First-principles data

With a Pourbaix diagram (r2SCAN, with tabulated energies of ions and oxides), we obtain for Ni<sub>12</sub>Pt<sub>2</sub>Si<sub>7</sub> (P-6, no. 174) (pH: 7) a Gibbs free energy relative to the stable Pourbaix phases at 1.23 V and pH 7 of 4.01 eV/atom, a fraction of non-O, non-H atoms dissolved or released as gas at pH 7 and 1.23 V of 81 % and a V(O-containing solid products)/V(parent) at pH 7, E = 1.23 V of 0.6. With a Pourbaix diagram (r2SCAN, with tabulated energies of ions and oxides), we obtain for BaZn<sub>2</sub>O<sub>3</sub> (Immm, no. 71) (pH: 7) a Gibbs free energy relative to the stable Pourbaix phases at 1.23 V and pH 7 of 0.44 eV/atom, a fraction of non-O, non-H atoms dissolved or released as gas at pH 7 and 1.23 V of 100 % and a V(O-containing solid products)/V(parent) at pH 7, E = 1.23 V of 0.0. Calculations on Ga<sub>2</sub>BiP (I-42d, no. 122) (pH: 7) with a Pourbaix diagram (r2SCAN+rVV10, with tabulated energies of ions and oxides) yield a Gibbs free energy relative to the stable Pourbaix phases at 1.23 V and pH 7 of 5.31 eV/atom, a fraction of non-O, non-H atoms dissolved or released as gas at pH 7 and 1.23 V of 0.00 % and a V(O-containing solid products)/V(parent) at pH 7, E = 1.23 V of 1.3. Calculations on Sr3ZnV12O32 (Cm) (pH: 7) with a Pourbaix diagram (r2SCAN+U, with tabulated energies of ions and oxides) yield a Gibbs free energy relative to the stable Pourbaix phases at 1.23 V and pH 7 of 0.13 eV/atom, a fraction of non-O, non-H atoms dissolved or released as gas at pH 7 and 1.23 V of 100 % and a V(O-containing solid products)/V(parent) at pH 7, E = 1.23 V of 0.0. Calculations on Tl<sub>2</sub>HgSiSe<sub>4</sub> (I-42m, no. 121) (pH: 7) with a Pourbaix diagram (r2SCAN+rVV10, with tabulated energies of ions and oxides) yield a Gibbs free energy relative to the stable Pourbaix phases at 1.23 V and pH 7 of 2.87 eV/atom, a fraction of non-O, non-H atoms dissolved or released as gas at pH 7 and 1.23 V of 75 % and a V(O-containing solid products)/V(parent) at pH 7, E = 1.23 V of 0.3. Calculations on Ba<sub>6</sub>ZrO<sub>8</sub> (Fm-3m, no. 225) (pH: 7) with a Pourbaix diagram (r2SCAN, with tabulated energies of ions and oxides) yield a Gibbs free energy relative to the stable Pourbaix phases at 1.23 V and pH 7 of 0.93 eV/atom, a fraction of non-O, non-H atoms dissolved or released as gas at pH 7 and 1.23 V of 86 % and a V(O-containing solid products)/V(parent) at pH 7, E = 1.23 V of 0.1. Calculations on Ge13Sb13Te32 (P1) (pH: 7) with a Pourbaix diagram (r2SCAN+rVV10, with tabulated energies of ions and oxides) yield a Gibbs free energy relative to the stable Pourbaix phases at 1.23 V and pH 7 of 4.17 eV/atom, a fraction of non-O, non-H atoms dissolved or released as gas at pH 7 and 1.23 V of 100 % and a V(O-containing solid products)/V(parent) at pH 7, E = 1.23 V of 0.0. Calculations on WSiO<sub>5</sub> (P4/n, no. 85) (pH: 7) with a Pourbaix diagram (r2SCAN, with tabulated energies of ions and oxides) yield a Gibbs free energy relative to the stable Pourbaix phases at 1.23 V and pH 7 of 0.08 eV/atom, a fraction of non-O, non-H atoms dissolved or released as gas at pH 7 and 1.23 V of 100 % and a V(O-containing solid products)/V(parent) at pH 7, E = 1.23 V of 0.0. With a Pourbaix diagram (r2SCAN, with tabulated energies of ions and oxides), we obtain for Mg<sub>8</sub>Sc<sub>15</sub>AlO<sub>32</sub> (R-3m, no. 166) (pH: 7) a Gibbs free energy relative to the stable Pourbaix phases at 1.23 V and pH 7 of 0.16 eV/atom, a fraction of non-O, non-H atoms dissolved or released as gas at pH 7 and 1.23 V of 33 % and a V(O-containing solid products)/V(parent) at pH 7, E = 1.23 V of 0.7. With a Pourbaix diagram (r2SCAN, with tabulated energies of ions and oxides), we obtain for tetragonal SrHfO<sub>3</sub> (I4/mcm, no. 140) (pH: 7) a Gibbs free energy relative to the stable Pourbaix phases at 1.23 V and pH 7 of 0.23 eV/atom, a fraction of non-O, non-H atoms dissolved or released as gas at pH 7 and 1.23 V of 50 % and a V(O-containing solid products)/V(parent) at pH 7, E = 1.23 V of 0.5. With a Pourbaix diagram (r2SCAN, with tabulated energies of ions and oxides), we obtain for KMgBO<sub>3</sub> (P2<sub>1</sub>3, no. 198) (pH: 7) a Gibbs free energy relative to the stable Pourbaix phases at 1.23 V and pH 7 of 0.33 eV/atom, a fraction of non-O, non-H atoms dissolved or released as gas at pH 7 and 1.23 V of 100 % and a V(O-containing solid products)/V(parent) at pH 7, E = 1.23 V of 0.0. With a Pourbaix diagram (r2SCAN, with tabulated energies of ions and oxides), we obtain for YZrNi<sub>8</sub>B<sub>2</sub> (P6/mmm, no. 191) (pH: 7) a Gibbs free energy relative to the stable Pourbaix phases at 1.23 V and pH 7 of 4.03 eV/atom, a fraction of non-O, non-H atoms dissolved or released as gas at pH 7 and 1.23 V of 92 % and a V(O-containing solid products)/V(parent) at pH 7, E = 1.23 V of 0.2. Calculations on Mg<sub>8</sub>Cd<sub>7</sub>GeSe<sub>8</sub>S<sub>8</sub> (Cm, no. 8) (pH: 7) with a Pourbaix diagram (r2SCAN, with tabulated energies of ions and oxides) yield a Gibbs free energy relative to the stable Pourbaix phases at 1.23 V and pH 7 of 3.75 eV/atom, a fraction of non-O, non-H atoms dissolved or released as gas at pH 7 and 1.23 V of 100 % and a V(O-containing solid products)/V(parent) at pH 7, E = 1.23 V of 0.0. With a Pourbaix diagram (r2SCAN, with tabulated energies of ions and oxides), we obtain for Li<sub>4</sub>Sr<sub>3</sub>Si<sub>2</sub>N<sub>6</sub> (C2/m, no. 12) (pH: 7) a Gibbs free energy relative to the stable Pourbaix phases at 1.23 V and pH 7 of 3.25 eV/atom, a fraction of non-O, non-H atoms dissolved or released as gas at pH 7 and 1.23 V of 100 % and a V(O-containing solid products)/V(parent) at pH 7, E = 1.23 V of 0.0. Calculations on Ba<sub>3</sub>Sn<sub>2</sub> (P4<sub>3</sub>2<sub>1</sub>2, no. 96) (pH: 7) with a Pourbaix diagram (r2SCAN+rVV10, with tabulated energies of ions and oxides) yield a Gibbs free energy relative to the stable Pourbaix phases at 1.23 V and pH 7 of 5.99 eV/atom, a fraction of non-O, non-H atoms dissolved or released as gas at pH 7 and 1.23 V of 60 % and a V(O-containing solid products)/V(parent) at pH 7, E = 1.23 V of 0.4. Calculations on Ca5LaPd6 (Cmmm) (pH: 7) with a Pourbaix diagram (r2SCAN, with tabulated energies of ions and oxides) yield a Gibbs free energy relative to the stable Pourbaix phases at 1.23 V and pH 7 of 3.81 eV/atom, a fraction of non-O, non-H atoms dissolved or released as gas at pH 7 and 1.23 V of 50 % and a V(O-containing solid products)/V(parent) at pH 7, E = 1.23 V of 0.6. Calculations on SrZrGeO<sub>5</sub> (C2/c, no. 15) (pH: 7) with a Pourbaix diagram (r2SCAN+rVV10, with tabulated energies of ions and oxides) yield a Gibbs free energy relative to the stable Pourbaix phases at 1.23 V and pH 7 of 0.13 eV/atom, a fraction of non-O, non-H atoms dissolved or released as gas at pH 7 and 1.23 V of 33 % and a V(O-containing solid products)/V(parent) at pH 7, E = 1.23 V of 0.6. With a Pourbaix diagram (r2SCAN, with tabulated energies of ions and oxides), we obtain for Zr<sub>3</sub>AlO (Cmcm, no. 63) (pH: 7) a Gibbs free energy relative to the stable Pourbaix phases at 1.23 V and pH 7 of 6.73 eV/atom, a fraction of non-O, non-H atoms dissolved or released as gas at pH 7 and 1.23 V of 0.00 % and a V(O-containing solid products)/V(parent) at pH 7, E = 1.23 V of 1.8. With a Pourbaix diagram (r2SCAN, with tabulated energies of ions and oxides), we obtain for La<sub>2</sub>Pd<sub>5</sub>Ge<sub>2</sub> (P4/mmm, no. 123) (pH: 7) a Gibbs free energy relative to the stable Pourbaix phases at 1.23 V and pH 7 of 3.08 eV/atom, a fraction of non-O, non-H atoms dissolved or released as gas at pH 7 and 1.23 V of 44 % and a V(O-containing solid products)/V(parent) at pH 7, E = 1.23 V of 0.7. With a Pourbaix diagram (r2SCAN, with tabulated energies of ions and oxides), we obtain for SnGeO<sub>4</sub> (Cmmm, no. 65) (pH: 7) a Gibbs free energy relative to the stable Pourbaix phases at 1.23 V and pH 7 of 0.06 eV/atom, a fraction of non-O, non-H atoms dissolved or released as gas at pH 7 and 1.23 V of 50 % and a V(O-containing solid products)/V(parent) at pH 7, E = 1.23 V of 0.6. Calculations on Mn<sub>3</sub>FeSi<sub>4</sub> (R3, no. 146) (pH: 7) with a Pourbaix diagram (r2SCAN, with tabulated energies of ions and oxides) yield a Gibbs free energy relative to the stable Pourbaix phases at 1.23 V and pH 7 of 6.47 eV/atom, a fraction of non-O, non-H atoms dissolved or released as gas at pH 7 and 1.23 V of 50 % and a V(O-containing solid products)/V(parent) at pH 7, E = 1.23 V of 1.2. Calculations on Ba2CuScO4 (P4/mmm) (pH: 7) with a Pourbaix diagram (r2SCAN, with tabulated energies of ions and oxides) yield a Gibbs free energy relative to the stable Pourbaix phases at 1.23 V and pH 7 of 0.55 eV/atom, a fraction of non-O, non-H atoms dissolved or released as gas at pH 7 and 1.23 V of 50 % and a V(O-containing solid products)/V(parent) at pH 7, E = 1.23 V of 0.4. Calculations on Lu<sub>3</sub>AlO<sub>6</sub> (R-3, no. 148) (pH: 7) with a Pourbaix diagram (r2SCAN, with tabulated energies of ions and oxides) yield a Gibbs free energy relative to the stable Pourbaix phases at 1.23 V and pH 7 of 0.15 eV/atom, a fraction of non-O, non-H atoms dissolved or released as gas at pH 7 and 1.23 V of 75 % and a V(O-containing solid products)/V(parent) at pH 7, E = 1.23 V of 0.4. With a Pourbaix diagram (r2SCAN, with tabulated energies of ions and oxides), we obtain for Ta4AlC3 (P63/mmc) (pH: 7) a Gibbs free energy relative to the stable Pourbaix phases at 1.23 V and pH 7 of 6.99 eV/atom, a fraction of non-O, non-H atoms dissolved or released as gas at pH 7 and 1.23 V of 38 % and a V(O-containing solid products)/V(parent) at pH 7, E = 1.23 V of 1.8.